Simulation summary

With LDA, we obtain for SnGeSe2 in P4/mmm a formation energy of -0.26 eV atom⁻¹. Calculations on β-tungsten disilicide ((0001) biaxial strain, ε_∥ = -4.5%, ε_⊥ = 0) with PBE yield a theoretical direct gap E_g,dir of 0.715 eV. Calculations on Bi2Mg2Ba in P-3m1 (under biaxial strain of +1.5% in the (0001) plane) with r2SCAN+rVV10 yield a strain energy of 3.567 meV per atom and an average in-plane stress (tensile positive) of 1.101 GPa. Calculations on Mg5S3Se2 in R3m with r2SCAN yield a formation energy of -1.57 eV atom⁻¹. With PBEsol, we obtain for ZnMnTe2 in R3m (remark: not the ground state) a formation energy of -0.13 eV atom⁻¹. With PBE, we obtain for hexagonal CsMgCl3 in P63/mmc (+1% biaxial strain in the (0001) plane, other dimensions held) a m_e* of 0.39 m_0. With PBEsol, we obtain for Zn2MgO3 in P3m1 (under biaxial strain of -2% in the (0001) plane) (remark: without LO-TO splitting) a highest Γ-point phonon frequency of 643 1/cm. With MACE-MPA-0 (machine-learned potential), we obtain for TaZrN2 in P-6m2 a B_0 of 293 GPa. Experiment gives ZrO2 (phase not stated) a static permittivity of 25 (approximate value). Calculations on zirconium oxide (ZrO2) in Pbcn with r2SCAN yield a static ε_r of 27.0. As measured, MnCaSi (P4/nmm) has an ordered moment of 3.3 μB (for Mn, roughly, by neutron diffraction). With PBE, we obtain for MnCaSi in P4/nmm a DOS within ~0.2 eV of E_F of 0.737 states/eV per atom, a spin polarization P close to the Fermi level of -5.17 % and a largest local magnetic moment (spin contribution) of 1.993 Bohr magnetons. Calculations on In3ScN4 in Cm with PBE yield a harmonic average of the effective mass of holes over crystal directions of 0.303 m_0. Calculations on ScHO2 in Cmc21 (at p = 6 GPa) with r2SCAN+rVV10 yield an atomic volume of 9.8 Å3/atom.